DFT results

Li2RhGa in F-43m / DFT (PBEsol) / volume 12.9 Å³ per atom [experimental value: volume 13.72 Å³/atom (diffraction)]
kappa-Co3AlC in Pm-3m / rev-vdW-DF2 / volume 10.2 Å³ per atom
MnCoNi2 in F-43m / DFT (PBEsol) / volume 10.9 Å³ per atom
CuMnSb in I-4m2, (001)-plane biaxial strain: -1% / DFT (PBE) / volume 18.7 Å³ per atom
SrFeSnBi in I4/mmm / DFT (PBEsol) / volume 26.4 Å³ per atom
Ag3Cu2NiSn2 in Pmm2 / MACE-MPA-0 (machine-learned potential) / volume 16.8 Å³ per atom
AlBNAs in R3m / DFT-LDA / volume 12.2 Å³ per atom
Ni2RhAl3 in P4/mmm / DFT (PBEsol) / volume 12.2 Å³ per atom